Calculated properties

formula & space group & case & measured & functional & remark & result \\
\hline
6H-SiC & P63mc & -1.2% biaxial strain in the (11-20) plane & unstrained SiC (6-layer polytype, P63mc): volume = 10.36 Å³/atom (diffraction) & EDIP (force field) & - & atomic volume 10.2 Å³/atom \\
GaAlBN3 & P3m1 & at 4.5 GPa & - & PET-MAD-S 1.6 (machine-learned potential) & - & atomic volume 9.1 Å³/atom \\
Al$_{5}$PAs$_{4}$ & R3m & - & - & PBEsol & without LO-TO splitting & highest phonon wavenumber at q = 0 (without LO–TO splitting) 434 1/cm \\
zirconium diselenide & Fm$\bar{3}$m & - & ZrSe2 (hexagonal, P-3m1): density = 5.48 g/cm³ & r²SCAN & - & density 5.799 g/cm3; avg. NN distance r$_{NN}$ 2.851 Å; lattice constant a 6.584 Å; average distance from the Se site to its 4 nearest neighbors 2.851 Å \\
CoPd2Si6 & I4/mmm & - & - & PBE & - & compression modulus 135 GPa \\
Hf$_{2}$Zr$_{2}$C$_{3}$N & R$\bar{3}$m & - & - & PBE & - & DOS near E$_{F}$ (about ±0.2 eV) 0.171 states/eV per atom \\
zinc sulfide & P6$_{3}$/mmc & - & ZnS (zincblende, F-43m): band gap = 3.8 eV (direct) & r²SCAN & - & calculated band gap 0.82 eV \\
lanthanum aluminate & I4/mcm & [110], [001] shear strain component = +4.5% & - & MACE-MPA-0 (machine-learned potential) & - & strain energy 7.402 meV per atom; σ$_{shear}$ 5.857 GPa \\
FeCoPtNi & Pmmm & - & - & PET-OMat-S (machine-learned potential) & - & atomic volume 12.4 Å³/atom \\
CdSn2GeO4 & Cm & - & - & rev-vdW-DF2 & - & min. Cd–1NN distance 2.228 Å; maximum distance from Cd to its first-shell neighbors 2.553 Å \\
NbTa$_{2}$C$_{3}$ & P$\bar{3}$m1 & - & - & MACE-MPA-0 (machine-learned potential) & - & compression modulus 367 GPa \\
Pb$_{2}$SbVO$_{6}$ & Amm2 & [010] axis strained uniaxially by -1% & - & MACE-MPA-0 (machine-learned potential) & - & atomic volume 13.5 Å³/atom \\